Computed values

Ag2CuSn (No. 25)
functional: GGA-PBE
unit-cell parameter a: 4.718 Å
b lattice parameter: 5.987 Å
length of lattice vector c: 5.074 Å
density: 9.222 g/cc
mean distance to the closest neighbouring atom: 2.876 Å
min. Ag–1NN distance: 2.856 Å

Mg2TiSiO6 (No. 146), +1% uniaxial strain along [0001]
functional: GGA-PBE
unit-cell parameter a: 4.955 Å
length of lattice vector c: 13.86 Å
density: 3.729 g/cc
mean distance to the closest neighbouring atom: 1.874 Å
min. Ti–1NN distance: 1.899 Å
longest Ti–X distance (X = first-shell neighbor): 2.063 Å

Ta2VRu3B3 (No. 51)
functional: GGA-PBE
unit-cell parameter a: 10.81 Å
b lattice parameter: 3.130 Å
length of lattice vector c: 6.299 Å

pseudobrookite-type magnesium dititanate
functional: r²SCAN
unit-cell parameter a: 3.738 Å
b lattice parameter: 9.729 Å
length of lattice vector c: 10.00 Å
density: 3.652 g/cc
mean distance to the closest neighbouring atom: 1.891 Å
observed: a = 3.739, b = 9.719, c = 10.016 Å (powder XRD, on the paper's own axes), density 3.58 g/cm³